Calculated properties

Cs2AgSbCl6 double perovskite (Fm-3m)
functional: GGA-PBEsol
formation energy per atom: -1.4 eV/atom

monazite-type SrSeO4, at the r2SCAN geometry
functional: PBE0
theoretical minimum direct band gap: 6.74 eV

Cs2AgBiCl6 double perovskite
functional: HSE
formation energy per atom: -1.5 eV/atom

barium yttrium copper oxide (Ba2YCu3O7) (Pmmm)
functional: r²SCAN, Reuss's bound at 300 K
incompressibility: 107 GPa
experiment: bulk modulus 70.8 GPa (295 K, bulk YBCO with microcracks)

L10 MnPt
functional: revPBE+D3
volume per atom: 14 A^3/atom
experiment: volume 14.66 Å³/atom (diffraction)

olivine-type Cd2GeO4 (Pnma)
functional: r²SCAN
length of lattice vector a: 11.179 Å
unit-cell parameter b: 6.597 Å
unit cell dimension c: 5.220 Å
experiment: a = 11.12, b = 6.57, c = 5.19 Å (diffraction, on the paper's own axes)

K2EuGeSe5 (P21/c)
functional: GGA-PBE
remark: it relaxed far from the starting structure
spin magnetic moment μS on the europium atom: 6.76 μ_B

scheelite-type BaWO4 (I41/a)
functional: RPBE
volume per atom: 18 A^3/atom